Simulation summary

compound  symmetry  case  measured  functional  average volume per atom [Å³/atom]
Sn2Ge2SeSTe2  Pm  -  -  PBEsol  26
Ni3Sn  P63/mmc  at 4 GPa  Ni3Sn (P63/mmc) at ambient pressure: volume = 12.89 Å³/atom (diffraction)  OFR2  12
Y4Al3N7  R3m  -  -  PET-OMAD-S (machine-learned potential)  12
Se  Cmcm  -  Se (P21/c): volume = 29.81 Å³/atom (299 K, diffraction)  r2SCAN+D3(BJ)  29
LiAg2PSe4  I-4  -  -  r2SCAN  24
Fe6C3N2  R-3m  at 4 GPa  -  r2SCAN  9
Rb2LiAsF6  Fm-3m  -3.6% uniaxial strain along [001]  -  PBEsol  14
Ni2AgCu2  I4mm  -  -  PBEsol  12
TaAg  Cmme  -  -  LDA  17
Ga10N8AsP  C222  -  -  PBEsol  13
HfAu4Zn  F-43m  -  -  OFR2  18
IrSi2  Fm-3m  -  -  MACE-MPA-0 (machine-learned potential)  16
Sb5AlN3As3  P3m1  -  -  SevenNet-0 (machine-learned potential)  23
Ta  Fd-3m  -  Ta (P-421m): volume = 18.44 Å³/atom (295 K, diffraction)  LDA  18
Rb2NaTa3S9  P-3m1  -  -  SevenNet-0 (machine-learned potential)  23
In6WO12  R-3  +0.8% biaxial strain in the (10-10) plane  unstrained In6WO12 (R-3): volume = 12.19 Å³/atom (diffraction)  MACE-MPA-0 (machine-learned potential)  13